DFT results

TiSi3O8 in Cmmm | GGA-PBEsol | calculated lowest direct bandgap: 1.747 eV
SnSe in Cmcm, on the lattice of PbSe | LDA | calculated lowest direct bandgap: 0.383 eV [measured: unstrained SnSe (orthorhombic (GeS-type, Pnma)): smallest direct gap = 1.07 eV (single crystal, 20 K, photoreflectance)]
SnHfO4 in P2_12_12 | GGA-PBEsol | calculated lowest direct bandgap: 3.051 eV
wurtzite GaN in P63mc, +0.8% biaxial strain in the (11-20) plane | GGA-PBEsol | calculated lowest direct bandgap: 1.739 eV [measured: unstrained GaN (P63mc): band gap = 3.39 eV (300 K)]
h-boron nitride, ε_biax = +2.4% in the (0001) plane | LDA | calculated lowest direct bandgap: 3.260 eV [measured: BN (hexagonal (h-BN), P63/mmc): smallest direct gap = 6.45 eV (film, doped, 300 K, photocurrent excitation spectroscopy)]
beta-InSe in P63/mmc, at 1.5 GPa | PBE+D4 | calculated lowest direct bandgap: 0.425 eV [measured: InSe (P63/mmc) at ambient pressure: band gap = 1.34 eV (12 K, photoluminescence)]
alumina in C2/m, at the lattice parameters of Ga2O3 | GLLB-SC | calculated lowest direct bandgap: 7.081 eV [measured: unstrained Al2O3 (α, R-3c): band gap = 8.8 eV (direct)]
GaAl5As4Sb2 in P1, ε_biax = +1% in the (100) plane | PBE0@PBE | calculated lowest direct bandgap: 2.124 eV
ordered Ge0.5Si0.5O2 in C2, -0.75% uniaxial strain parallel to [100] | GGA-PBE | calculated lowest direct bandgap: 4.449 eV
AlGaLi2O4 in C2/m, ε_biax = +1.5% in the (010) plane | HSE06@PBE | calculated lowest direct bandgap: 6.593 eV
titanium dioxide in P6_222, strained +1.5% in shear between [1-100] and [11-20] | GGA-PBEsol | calculated lowest direct bandgap: 3.469 eV [measured: unstrained TiO2 (anatase, I41/amd): smallest direct gap = 3.5 eV]
Bi2InSbTe6, sheet | HSE06@PBE | calculated lowest direct bandgap: 1.220 eV
TiSi2O6 in C2 | r²SCAN | calculated lowest direct bandgap: 4.854 eV
wurtzite zinc sulfide | r²SCAN | calculated lowest direct bandgap: 2.805 eV [measured: band gap = 3.91 eV (2H, 2 K, gap at Gamma)]
BiLiCl4, 2D sheet, biaxial strain ε∥ = -1.5% | HSE06@PBE | calculated lowest direct bandgap: 4.163 eV
ordered In0.75Ga0.25P in Pmm2, ε_biax = +1.5% in the (001) plane | HSE06@PBE | calculated lowest direct bandgap: 1.401 eV [measured: In0.75Ga0.25P (P63mc): band gap = 1.6 eV (nanostructure, 10 K, photoluminescence assigned to band-to-band emission)]
SnO2 in Pbca | HSE | calculated lowest direct bandgap: 2.948 eV [measured: SnO2 (rutile, P42/mnm): band gap = 3.62 eV (298 K)]
Al4B3P7 in Cm, ε_biax = +1% in the (001) plane | RPBE | calculated lowest direct bandgap: 1.107 eV
ScInN2 in P4/mmm, at 1.5 GPa | HSEsol | calculated lowest direct bandgap: 1.778 eV
ordered Mg0.25Zn0.75S in Pm-3m | r²SCAN | calculated lowest direct bandgap: 0.682 eV [measured: Mg0.25Zn0.75S (alloy, P63mc): band gap = 3.95 eV (film, 300 K, optical transmission)]
BiSb3S6, 2D sheet | LDA | calculated lowest direct bandgap: 1.451 eV
SnZr2HfO8 in Amm2 | GGA-PBEsol | calculated lowest direct bandgap: 3.057 eV
Cs2RbF3 in I4/mmm | HSE06@PBE | calculated lowest direct bandgap: 7.390 eV
SrSbBr in Fdd2 | GGA-PBEsol (remark: doubtful: the gap is so narrow that the bands may be crossed or inverted) | calculated lowest direct bandgap: 0.107 eV